Computed values

* rhombohedral ordered GaP₀.₂As₀.₈(11-20) [R3m], t_film = 7.9 Å: revTPSS calculated smallest direct gap 1.575 eV [observed: GaP0.2As0.8 (alloy, F-43m): band gap 1.67 eV (polycrystal, 1e+17 carriers per cm³, 300 K, direct, electroreflectance)]
* rhombohedral SnBiSbTe₄ [R3m]: rVV10 calculated smallest direct gap 0.199 eV
* GeSc2Se2Te2 [Imm2], (100) surface, 5.7 Å film: rVV10 calculated smallest direct gap 1.140 eV
* Ba3P4 [Fdd2], (010) surface, 4.6 Å film: r2SCAN calculated smallest direct gap 1.341 eV
* In3P2As [I-4m2]: r2SCAN calculated smallest direct gap 0.489 eV
* zinc-blende indium monophosphide(110) [F-43m], t_film = 8.4 Å: PBE calculated smallest direct gap 1.225 eV [observed: bulk InP (F-43m): band gap 1.34 eV (298 K)]
* tetragonal K₂Zn₆O₇(100) [P4₂/mnm], t_film = 10.8 Å: PBEsol+D3 calculated smallest direct gap 1.224 eV
* trigonal InGa₂As₃(11-20) [P3m1], t_film = 8.3 Å: vdW-DF-cx calculated smallest direct gap 1.056 eV
* rhombohedral aluminum(III) oxide(11-20) [R3m], t_film = 9.1 Å: HSE06@PBE calculated smallest direct gap 5.288 eV [observed: bulk Al2O3 (R-3c): band gap 8.8 eV]
* GaAl2P3 [I-4m2], (100) surface, 3.9 Å film: HSE06@PBE calculated smallest direct gap 3.083 eV
* rhombohedral tungsten(IV) sulfide, sheet, 3-layer: PBE calculated smallest direct gap 1.764 eV [observed: bulk WS2 (3R, R3m): smallest direct gap 2.06 eV (77 K, A exciton transition energy, exciton binding not added)]
* orthorhombic dibismuth triselenide(010) [Pnma], t_film = 8.2 Å: HSE06@PBE calculated smallest direct gap 1.856 eV [observed: bulk Bi2Se3 (rhombohedral alpha, R-3m): band gap 0.35 eV]
* 4H-carborundum(10-10), slab thickness 10.7 Å, H-passivated: PW91 calculated smallest direct gap 2.599 eV [observed: bulk SiC (cubic, F-43m): smallest direct gap 6.0 eV (300 K)]
* orthorhombic CsLi₂Cl₃(110) [Cmcm], t_film = 21.9 Å: PBEsol calculated smallest direct gap 5.329 eV
* orthorhombic ordered Ge₀.₅Si₀.₅O₂(010) [Cmmm], t_film = 9.2 Å: PBE calculated smallest direct gap 1.950 eV
* In4Se3S [Cm]: r2SCAN+rVV10 calculated smallest direct gap 0.794 eV
* hexagonal gallium monoselenide [P-6m2], sheet, 1-layer: PBE+D3(BJ) calculated smallest direct gap 2.140 eV [observed: bulk GaSe (2H epsilon layered hexagonal, P-6m2): smallest direct gap 2.02 eV (300 K, optical absorption)]
* TiPtSe2Te2 [Cm], sheet, 3 layers: r2SCAN (remark: doubtful: the gap is so narrow that the bands may be crossed or inverted) calculated smallest direct gap 0.558 eV
* alpha-Pb₃SO₆, sheet, 1-layer: HSE06@PBE calculated smallest direct gap 3.846 eV
* zinc-blende GaAs [F-43m], (110) surface, 10.0 Å film: MS2 calculated smallest direct gap 1.373 eV [observed: bulk GaAs (sphalerite, F-43m): band gap 1.42 eV (298 K)]
* monoclinic cadmium metastannate(001) [C2/m], t_film = 7.0 Å: LAK calculated smallest direct gap 1.912 eV [observed: bulk CdSnO3 (Pnma): band gap 3.0 eV (powder)]
* tetragonal CuBiOTe(100) [P4/nmm], t_film = 8.0 Å: PBEsol (remark: doubtful: the gap is so narrow that the bands may be crossed or inverted) calculated smallest direct gap 0.246 eV
* GaAl2As2P [P3m1], (11-20) surface, 5.9 Å film: HSE06@PBE calculated smallest direct gap 1.203 eV
* hexagonal indium(II) telluride [P6₃/mmc], sheet, 2-layer: PBE+D3 calculated smallest direct gap 1.081 eV [observed: InTe (P63/mmc): band gap 2.1 eV (film, 1 layer, scanning tunnelling spectroscopy)]
* tetragonal Cs₂HgO₂(110) [I4/mmm], t_film = 9.6 Å: HSE06@PBE calculated smallest direct gap 3.563 eV
* monoclinic ordered Hf₀.₅Zr₀.₅S₂ [C2/m], sheet, 1-layer: LDA calculated smallest direct gap 0.907 eV
* orthorhombic Ga₂AlSbAs₂ [Imm2]: HSE06@PBE calculated smallest direct gap 0.809 eV
* CoAlO3 [R-3], (11-20) surface, 7.2 Å film: PBEsol (remark: doubtful: the gap is so narrow that the bands may be crossed or inverted) calculated smallest direct gap 0.128 eV
* cotunnite-type calcium difluoride(010), t_film = 7.1 Å: PBEsol calculated smallest direct gap 6.673 eV [observed: bulk CaF2 (Fm-3m): smallest direct gap 12.1 eV (far-UV reflectance)]
* delafossite CuInO2 [R-3m], (11-20) surface, 10.1 Å film: PBE calculated smallest direct gap 0.200 eV
* orthorhombic ditantalum pentoxide(010) [Cmmm], t_film = 13.0 Å: r2SCAN calculated smallest direct gap 2.435 eV [observed: bulk Ta2O5 (Amm2): band gap 4.0 eV (powder, diffuse reflectance)]
* cubic boron nitride [F-43m]: PBEsol calculated smallest direct gap 8.730 eV [observed: BN (hexagonal (h-BN), P63/mmc): smallest direct gap 6.4 eV (film, 300 K, photocurrent spectroscopy)]